Simulation summary

## (110) rock-salt barium telluride surface, t_film = 4.9 Å
HSE results
calculated E_g (direct): 3.146 eV

## α-Ga2O3 (R-3c), (0001) surface, 9.0 Å film
RPBE+D3 results
calculated E_g (direct): 2.977 eV
expt.: bulk Ga2O3 (α (corundum), R-3c): smallest direct gap 5.3 eV

## ZrSnO4 (I4_1/amd)
PBE0@PBE results
calculated E_g (direct): 4.901 eV

## Ge4Si (C2/m), (100) surface, 5.7 Å film, hydrogen-capped
HSEsol results
remark: doubtful: the cell's symmetry or starting geometry may have kept it from a lower structure
calculated E_g (direct): 2.442 eV
expt.: Si0.2Ge0.8 (hexagonal (lonsdaleite, 2H) random alloy, P63/mmc): band gap 0.57 eV (nanostructure, 4 K, photoluminescence)

## ScAlO3 (R3c), (11-20) surface, 10.1 Å film
GGA-PBE results
calculated E_g (direct): 3.983 eV

## (11-20) ordered In0.4Ga0.4Al0.2P surface (R3m), t_film = 6.0 Å
GGA-PBE results
calculated E_g (direct): 0.769 eV

## B2AlP2As (P3m1)
HSE results
calculated E_g (direct): 2.346 eV

## (10-11) LuInO3 surface (R-3), t_film = 9.2 Å
GGA-PBEsol results
calculated E_g (direct): 1.817 eV

## ordered GaP0.6As0.4 (R3m)
r²SCAN results
calculated E_g (direct): 1.597 eV
expt.: GaP0.6As0.4 (alloy, F-43m): smallest direct gap 2.16 eV (polycrystal, 1e+17 carriers per cm³, 300 K, electroreflectance)

## (100) ordered ZnSe0.5Te0.25S0.25 surface (I-42m), t_film = 14.2 Å
DFT-LDA results
calculated E_g (direct): 0.805 eV

## (10-10) 2H-silicon carbide surface (P6_3mc), H-terminated 8.0 Å slab
PBEsol+D3(BJ) results
calculated E_g (direct): 3.033 eV
expt.: bulk SiC (3C, F-43m): smallest direct gap 6.0 eV (298 K)

## MgTe3 (P-42_1m)
HSE results
calculated E_g (direct): 1.183 eV